Na2Si2O5 (Pna21): theory against experiment

Volume. Calculations give 12.93 Å³/atom with r2SCAN. In the lab it is 13.07 Å³/atom (diffraction).